AlTaO4 (space group I41md), Nb substituting for Ta, 1 in 6
functional: DFT (LDA)
calculated widest gap near the Fermi level: 2.352 eV
calculated gap between filled and empty levels: 2.352 eV

Ta2O5 (space group Cmmm), (110) surface, 11.0 Å film
functional: PBE0@PBE
calculated smallest direct gap: 5.447 eV
measured: bulk Ta2O5 (Amm2): band gap = 4.0 eV (powder, diffuse reflectance)

In$_{2}$GaSb$_{3}$ (indium gallium antimonide) (space group #8), antimony-site tellurium (next to 2 Ga and 2 In), 1 in 15
functional: PBE+D3
calculated gap between filled and empty levels: 0.000 eV

Na$_{3}$OCl (space group #221)
functional: DFT (LDA)
lattice constant a: 4.386 Å
measured: a = 4.492 Å (295 K, powder X-ray diffraction)

orthorhombic AIS, (110) surface, 10.6 Å film
functional: HSE06@PBE
electron affinity: 4.79 eV

MgHgSe2 (space group Cm), neutral Mg vacancy, under +2% of biaxial strain in the (10-10) plane ({211} on the underlying cubic axes), 36-atom cell, from the pure elements
functional: DFT-PBEsol
formation energy: 4.55 eV

ordered Si$_{1.5}$Ge$_{1.5}$N$_{4}$ (space group #166)
functional: rSCAN
remark: doubtful: it includes the strain energy of another functional's geometry
energy of mixing from Ge3N4 and Si3N4 in the Fd-3m structure: 67.99 meV/atom

Li$_{2}$AgSn intermetallic (space group #225)
functional: DFT (r2SCAN)
lattice constant a: 6.467 Å
measured: a = 6.565 Å (diffraction)